triclinic WSTe in P1
functional: PBE+D3(BJ)
total energy with respect to the R3m configuration with 40% unlike-atom pairs: -23.75 meV atom⁻¹

WTe2 in Pmn21, +2% uniaxial strain along [010]
functional: PBE+D3(BJ)
average volume per atom: 24.9 Å3/atom

rhombohedral Co$_{2}$PF in R$\bar{3}$m
functional: PET-OMAD-S (machine-learned potential)
elastic tensor component C$_{44}$: 11.07 GPa
ν$_{H}$: 0.409

trigonal W$_{2}$HfN$_{3}$ in P$\bar{3}$m1
functional: PBEsol
mean density of states in a window of roughly ±0.2 eV centred on E$_{F}$: 0.389 states/eV per atom

SnSi3O8 in P2/m
functional: HSE06@PBE
computed direct band gap: 4.647 eV

trigonal Cd$_{2}$MgSe$_{3}$ in P3m1, P3m1 site ordering, fraction of unlike pairs = 17%
functional: HSE06
computed electronic band gap: 1.83 eV

orthorhombic SiO$_{2}$ in Ima2, ε$_{biax}$ = +0.8% in the (001) plane
functional: PBEsol
computed direct band gap: 5.861 eV
lab value: unstrained SiO2 (P42/mnm): optical gap = 8.75 eV (single crystal, 290 K, optical absorption threshold)

hexagonal MoWO$_{4}$ in P$\bar{6}$m2, ε$_{biax}$ = -2% in the (0001) plane
functional: PBE+D3(BJ)
remark: without LO-TO splitting
highest-frequency Γ mode without LO–TO splitting: 749 1/cm